| Crystal | Symmetry | System | Method | Result | experiment |
|---|---|---|---|---|---|
| (As2F2)(AsCl3)6 | P-1 | - | G0W0 with the Bethe-Salpeter equation (from r2SCAN) | calculated optical energy gap from BSE on top of G0W0 2.61 eV; lowest zero-momentum exciton energy E$_X$ (G0W0/BSE) 2.61 eV; calculated exciton binding energy included in the optical gap 2.12 eV | - |
| In5Se2S4 | C2/m | - | DFT (PBEsol) | E$_{form}$ -0.52 eV per atom | - |
| LiMgAlF$_6$ | P321 | - | r2SCAN meta-GGA | magnetic moment per atom 0.00 μ_B/atom | - |
| magnesium oxide (MgO) | - | - | r2SCAN+rVV10 | mean atomic volume 9.2 Å3/atom | volume 9.34 Å³/atom (diffraction) |
| magnesium dititanate (MgTi$_2$O$_5$) | Cmc2$_1$ | - | HSE06 hybrid DFT | calculated VBM–CBM gap 4.49 eV | MgTi2O5 (Cmcm): band gap 3.6 eV (298 K) |
| fluorite-type CoSi2 | Fm-3m | - | revTPSS | E$_{form}$ -0.55 eV per atom | formation enthalpy -24.6 kcal/mol (298 K) |
| Tl2Nb2O7 | Imma | - | SCAN | crystal density 7.82 g cm⁻³ | - |
| (112)-oriented ScCu$_2$Si$_2$ surface | I4/mmm | - | r2SCAN meta-GGA | work function Φ 4.63 eV | - |
| ordered HfTe$_{0.75}$Se$_{0.75}$S$_{0.5}$ | P3m1 | temperature: 300, bands: hse06, doping: 20 | Boltzmann transport at a constant relaxation time (r2SCAN's bands fitted to HSE06's, with spin-orbit coupling) | Seebeck coefficient at 300 K and an electron concentration of 10²⁰ cm⁻³ in the constant relaxation time approximation -141 μV/K; electron conductivity effective mass m*$_c$ (n = 10²⁰ cm⁻³, T = 300 K) 0.65 m₀; n-type Fermi surface complexity factor N$_v$*K* at 10²⁰ cm⁻³ and 300 K 2.5; power factor S²σ at optimal electron doping at 300 K for a relaxation time of 10 fs 9.5 μW/(cm K²); best-axis power factor S²σ at optimal electron doping at 300 K for a relaxation time of 10 fs 13.8 μW/(cm K²); ratio of the maximum n-type power factor along the best axis to the worst-axis power factor at the same carrier concentration and 300 K 9.4 | - |
| Ag$_{10}$Pb$_3$S$_2$F$_4$ | I4/mmm | - | r2SCAN meta-GGA | E$_{form}$ -0.88 eV per atom | - |
| Na$_2$MgZrS$_4$ | P2/m | - | HSE06 hybrid DFT | calculated VBM–CBM gap 1.98 eV | - |
| Nd2SiO5 | P21/c | - | r2SCAN meta-GGA | crystal density 5.95 g cm⁻³; energy above the lowest-energy combination of other phases -56 meV atom⁻¹ | - |
| (011)-oriented Sn(TeO$_3$)$_2$ surface | P2$_1$/c | - | r2SCAN+rVV10 | E$_{surf}$ 0.81 J m-2 | - |
| Pt$_2$TiO$_6$ | C2/m | temperature: 300 | r2SCAN meta-GGA | r2SCAN BTE 4ph share of heat-carrying phonon scattering at T = 300 K 12.4 %; phonon mean free path at 50% cumulative lattice thermal conductivity at 300 K (BTE, r2SCAN) 64.6 nm | - |
| ordered Ga$_{0.5}$Al$_{1.5}$Se$_3$ | P6 | - | r2SCAN meta-GGA | crystal density 2.04 g cm⁻³; energy above the lowest-energy combination of other phases 45 meV atom⁻¹; cohesive energy (E$_{coh}$) 3.76 eV per atom | - |
| Sc7B8O3 | R-3m | - | r2SCAN meta-GGA | E$_{form}$ -1.70 eV per atom | - |
| GeB$_3$ | Imma | - | r2SCAN meta-GGA | shear modulus G 132 GPa; Young modulus 308 GPa | - |
| ErHg$_2$ | P6/mmm | - | r2SCAN meta-GGA | shear modulus G 33 GPa; Young modulus 86 GPa | - |
| Ba2MnTe6 | Amm2 | wavelength: 633, thickness: 10 | r2SCAN+rVV10, from the optical spectrum | free-carrier plasma frequency ω$_p$ 5.61 eV | - |
| Ge2SeS | Pmn21 | - | r2SCAN+D4 | E$_{form}$ -0.25 eV per atom | - |
| ordered Sr$_{0.25}$Ca$_{0.75}$GaSi | P$\bar{6}$m2 | - | r2SCAN meta-GGA | crystal density 3.76 g cm⁻³; energy above the lowest-energy combination of other phases 12 meV atom⁻¹; cohesive energy (E$_{coh}$) 3.70 eV per atom; electronic density of states at the Fermi level N(E$_F$) 0.30 per eV per atom | - |
| Zr8O15 | P1 | (100) surface | r2SCAN meta-GGA | E$_{surf}$ 1.17 J m-2 | - |
| Cu$_2$Pa$_4$O$_{11}$ | C2/c | - | r2SCAN+U | bulk modulus B 138 GPa | - |
| BiAl2Se4 | P4/nnc, No. 126 | (100) surface plane | r2SCAN+rVV10 | IP 6.25 eV | - |
| MgSi$_{11}$C$_{11}$ | P3m1 | - | DFT (PBEsol) | crystal density 3.19 g cm⁻³; energy above the lowest-energy combination of other phases 20 meV atom⁻¹ | - |
| Ta$_2$Co$_2$InSb | P$\bar{4}$m2 | - | r2SCAN+rVV10 | E$_{form}$ -0.21 eV per atom | - |
| KLaP$_2$S$_6$ | P2$_1$/c | - | r2SCAN+rVV10 | E$_{form}$ -1.21 eV per atom | - |
| BaCd(O2)2 | I41/a | - | r2SCANh | calculated smallest direct gap 2.78 eV; crystal density 5.29 g cm⁻³; energy above the lowest-energy combination of other phases 517 meV atom⁻¹ | - |
| YInS$_2$ | R$\bar{3}$m | - | HSE06 hybrid DFT | mean atomic volume 25.8 Å3/atom | - |
| (320)-oriented MgGaAsTe surface | Pca2$_1$ | - | r2SCAN+rVV10 | E$_{surf}$ 0.55 J m-2 | - |
| (001)-oriented CdSb-type zinc monoantimonide surface | - | - | r2SCAN meta-GGA | IP 4.67 eV | - |
| NiFe2GaTe2 | P63/mmc | - | r2SCAN meta-GGA | magnetic moment per atom 0.00 μ_B/atom | - |